Calculated properties

Calculations on the (0 1 0) facet of ordered TaAs0.5P0.5 (Imm2) (thickness t = 6.8 Å) with DFT (PBE) yield a work function of 4.73 eV.
Calculations on the (1 1 0) facet of MgO (Fm-3m) (thickness t = 6.0 Å) with HSE06 hybrid DFT yield a computed smallest direct gap of 3.368 eV. Measurements on bulk MgO (Fm-3m) find a band gap of 7.67 eV (ground-state structure, not zinc-blende; at Γ).
With DFT (PBEsol), we obtain for a (100) film of PdNiInSb (about 7 Å thick (on the ordered crystal's own axes), with Sn for the outermost In) a work function of 4.46 eV.
Calculations on ordered Al0.625Ga0.375P0.875Sb0.125 (Cm) with SevenNet-0 (machine-learned potential) yield a shear modulus (Hill average) of 31.13 GPa, a Young's modulus (Hill average) of 82.22 GPa, a highest zone-centre vibration of the computed cell of 426.4 cm⁻¹, an energy of mixing from Ga8P7Sb and Al8P7Sb in the Cm structure of 0.739 meV/atom, a Poisson's ratio (Hill average) of 0.320 and a Vickers hardness (empirical estimate) of 4.701 GPa.
With DFT (PBE), we obtain for As at the S position (site 1 of 2) in ordered MgS0.5Se0.5 (P3m1) (1 out of 8) a net spin moment of the cell of 1.001 μB and a largest spin moment on one atom of 0.297 μB.
With HSE06 hybrid DFT, we obtain for Mg at the Ga position in zincblende GaP (F-43m) (25% Mg substitution) a computed widest gap near the Fermi level of 1.901 eV and a computed gap between filled and empty levels of 0.000 eV. Measurements on undoped GaP (sphalerite, F-43m) find a band gap of 2.24 eV (298 K).
With DFT (PBE), we obtain for CdZnTe2 (P3m1) a lattice constant a of 4.511 Å, a lattice constant c of 7.464 Å, a density of 5.467 g/cm³, a mean distance to the nearest neighbour of 2.731 Å and a shortest distance between two atoms of 2.683 Å.
Calculations on a sheet of BN (Fmm2) (thickness of 5 layers) with HSE06@PBE yield a computed band gap of 5.62 eV. In experiments on BN (hexagonal, trilayer, P63/mmc), the band gap is 6.2 eV (few layers, doped, 3 layers, 4.7 K, scanning tunnelling spectroscopy).
Calculations on Cs substituting for Ba in Ba2CaOsO6 (Fm-3m) (1 in 8) with DFT (PBEsol) (remark: not the ground state) yield a lattice constant a of 8.337 Å, a mean distance from the doped site to its 12 nearest neighbours of 3.049 Å and a change in volume per atom of 0.544 %.
Calculations on the (0 1 0) facet of AuAl (P21/m) (thickness t = 5.2 Å) with DFT (PBE) yield a work function of 4.27 eV.
Calculations on the (11-20) facet of InGaNAs (P3m1) (thickness t = 7.5 Å) with r2SCAN meta-GGA yield a computed smallest direct gap of 0.877 eV.
With TPSS, we obtain for LaBiAl2O6 (P4/mmm) (remark: doubtful) a mean electron effective mass of 0.46 m_e.
Calculations on the (10-10) facet of CsZrBr3 (P63/mmc) (thickness t = 13.8 Å) with WC yield a density of states within about 0.2 eV of the Fermi level of 0.514 states/eV per atom.
With DFT (PBE), we obtain for the (1 0 0) facet of In3P2As (I-4m2) (thickness t = 4.3 Å) an ionization energy of 5.23 eV.
Calculations on the (1 0 0) facet of ordered Ge0.5Si0.5O2 (Cmmm) (thickness t = 12.3 Å) with r2SCAN meta-GGA yield an ionization energy of 8.46 eV.
With DFT (PBEsol), we obtain for the (1 0 0) facet of rutile (TiO2) (thickness t = 4.6 Å) a surface energy of 0.77 J/m2. In experiments on TiO2 (rutile, P42/mnm), the mean surface energy is 2.2 J/m² (anhydrous surface).
Calculations on Al2PAs (R3m) with AM05 yield a hole mass (harmonic mean over directions) of 0.281 m_e.
With PBE0@PBE, we obtain for ZrSSe (P-3m1) a computed smallest direct gap of 2.959 eV.
Calculations on the (0 0 1) facet of MnP-type NiSi (Pnma) (thickness t = 5.6 Å) with vdW-DF-C09 yield a work function of 4.25 eV. As measured, NiSi (Pnma) has a work function of 4.82 eV.
Calculations on As at the S position in Cd3S2Se (P-3m1) (1 out of 8) with MACE-MPA-0 (machine-learned potential) yield a substitution energy of 1.32 eV.
With GFN1-xTB (tight binding), we obtain for a neutral monovacancy (site 1 of 2) in ST12 Ge (vs. pure elements, 24 atoms/cell) a formation energy of 1.18 eV.
Calculations on Sr2PdZnSi6 (Cm) with PET-OMat-S (machine-learned potential) yield a lowest optical phonon at the zone centre (negative if imaginary) of 80.56 cm⁻¹.
Calculations on a neutral La vacancy in hexagonal LaCl3 (P63/m) (24-atom supercell) with DFT (PBEsol) yield a net spin moment of the cell of 3 μB and a largest spin moment on one atom of 0.298 μB.
Calculations on the (0 1 0) facet of M'-YTaO4 (P2/c) (thickness t = 16.3 Å) with PW91 yield an electron affinity of 3.35 eV.
Calculations on β-GaN with HSE06@PBE yield a computed band gap of 3.02 eV. In experiments on it, the band gap is 3.23 eV (zincblende, 298 K).
With vdW-DF, we obtain for NbMoSe2Te2 (P-6m2) (remark: doubtful) a density of states within about 0.4 eV of the Fermi level of 0.468 states/eV per atom.
With DFT (PBEsol), we obtain for the (0 1 0) facet of InSn (C2/m) (thickness t = 5.1 Å) a work function of 4.13 eV.
With PET-OMat-S (machine-learned potential), we obtain for CsRbAgInCl6 (F-43m) a bulk modulus of 25 GPa.
Calculations on Br substituting for S in marcasite FeS2 (Pnnm) (under +2% of biaxial strain in the (001) plane, 1 in 16) with DFT (PBE) yield a lattice constant a of 4.525 Å, a lattice constant b of 5.519 Å, a lattice constant c of 3.398 Å, a mean distance from the doped site to its 4 nearest neighbours of 2.434 Å and a change in volume per atom of 1.196 %.
Calculations on Sr2HfGeO6 (Fm-3m) with MACE-MPA-0 (machine-learned potential) yield a formation energy of -2.99 eV/atom.
Calculations on In3NAs2 (P3m1) with DFT-LDA yield a volume of 23.0 Å³/atom.
With DFT (PBE), we obtain for the (1 1 0) facet of TiWRh2 (P4/mmm) (thickness t = 3.9 Å) a work function of 4.23 eV.